Formula, Space group, System, Method, Remark, Result, measured
fluorite calcium fluoride, -, -, MS2, -, atomic volume 13.6 Å^3/atom, "volume = 13.50 Å³/atom (100 K, diffraction)"
Co4Pd, "Immm, #71", -, LDA, -, calculated electronic band gap 0.00 eV, -
Cs2NaInH6, "Fm-3m, #225", under 1.5 GPa, r2SCAN, without LO-TO splitting, highest-frequency Γ mode without LO–TO splitting 1390 1/cm, -
InGaB2P4, "Amm2, #38", -, HSE06, -, lowest optical phonon frequency at Γ (imaginary shown as negative) 69.76 1/cm, -
KBe2BO3F2, "R32, #155", "-2.25% biaxial strain in (10-10), no Poisson relaxation", rMS-RPBEl, -, calculated minimum vertical band gap 6.818 eV, unstrained KBe2BO3F2 (R32): optical gap = 8.43 eV (UV absorption edge)
Ba2BeN2, "I4/mmm, #139", [100] axis strained uniaxially by -1.5%, r2SCAN, without LO-TO splitting, highest-frequency Γ mode without LO–TO splitting 1197 1/cm, -
Al3Zn2Sn, "P4/mmm, #123", -, SOGGA, -, enthalpy of formation 0.09 eV/atom, -
Zr2VAlN2, "Imm2, #44", -, PET-OMat-S (machine-learned potential), -, atomic volume 14.0 Å^3/atom, -
VRu2, "Immm, #71", "(100) biaxial strain, ε = +0.8%", WC, -, calculated electronic band gap 0.00 eV, -
Hf2AlC MAX phase, -, -, OFR2, -, atomic volume 16.3 Å^3/atom, -
Zr3AlC, "Pm-3m, #221", -, optB88-vdW, -, atomic volume 18.6 Å^3/atom, -
GaAl3N4, "Amm2, #38", [100] axis strained uniaxially by -1%, PBEsol, -, atomic volume 10.6 Å^3/atom, -
half-Heusler yttrium platinum antimonide, -, [111] axis strained uniaxially by -0.75%, HSE06, -, calculated minimum vertical band gap 0.776 eV, unstrained YPtSb (F-43m): band gap = 0.16 eV (high-temperature resistivity)
YSc2Al3N6, "P-3m1, #164", -, PBEsol, -, enthalpy of formation -1.52 eV/atom, -
InGa4P5, R3m, "+2% uniaxial strain along [0001], other dimensions held", r2SCAN, without LO-TO splitting, highest-frequency Γ mode without LO–TO splitting 375 1/cm, -
ScWB2, Amm2, -, SevenNet-l3i5 (machine-learned potential), -, lowest optical phonon frequency at Γ (imaginary shown as negative) 199.8 1/cm, -
CdMgSSe, "R3m, #160", "(0001) biaxial strain, ε = -1.5%", HSE06, -, calculated electronic band gap 2.14 eV, -
Ta2Mn2Ir3Rh, "Fmmm, #69", -, PBEsol, -, average distance from Rh to its 12 nearest neighbors 2.710 Å, -
TaAlAg4, "F-43m, #216", -, HSE06, -, lowest optical phonon frequency at Γ (imaginary shown as negative) -67.84 1/cm, -
MgZnCdSeTe2, "C2, #5", -, PBEsol, -, polycrystalline longitudinal sound velocity 3.655 km/s; isotropic aggregate VS 1.812 km/s; Debye temperature (elastic) 196.1 K, -
Hg4SSe2Te, "C2/m, #12", lattice fixed to that of Sn4SSe2Te, LDA, -, mean density of states in a window of roughly ±0.2 eV centred on EF 0.430 states/eV per atom, -
Ag6AsPS8, "Pm, #6", [100] axis strained uniaxially by -1.6%, DD-PBE0, -, calculated electronic band gap 1.79 eV, -
K6Cu2IBr3, "C2, #5", lattice fixed to that of K6Au2IBr3, HSE06, -, calculated electronic band gap 2.62 eV, -
infinite-layer CaCuO2, -, -, r2SCAN, -, enthalpy of formation -1.99 eV/atom, -
IrAg2Cu3, "P2/m, #10", -, r2SCAN, -, mean density of states in a window of roughly ±0.2 eV centred on EF 0.572 states/eV per atom, -
FePt2Cu, P4/mmm, -, r2SCAN, -, enthalpy of formation -0.29 eV/atom, -
3R-copper indium oxide, -, [11-20] axis strained uniaxially by -0.75%, r2SCAN, -, atomic volume 13.6 Å^3/atom, unstrained CuInO2 (R-3m): volume = 13.60 Å³/atom (diffraction)
TiNbPtAl3, "Amm2, #38", -, LDA, -, mean density of states in a window of roughly ±0.2 eV centred on EF 0.583 states/eV per atom, -
InSnSb2, R-3m, -, HSE06, -, enthalpy of formation 0.01 eV/atom, -
ZrAuIn, "F-43m, #216", "(111) biaxial strain, ε = -1.5%", LDA, -, atomic volume 21.0 Å^3/atom, -
TiCu5, "F-43m, #216", -, PBEsol, -, intrinsic resistivity at 300 K 77.3 μΩ-cm, -
TiNiSi4, "R-3m, #166", "uniaxial ε_[11-20] = +1.5%, ε⊥ = 0", LDA, -, mean density of states in a window of roughly ±0.2 eV centred on EF 0.369 states/eV per atom; E_strain 2.393 meV per atom; uniaxial stress (tension positive) 3.520 GPa, -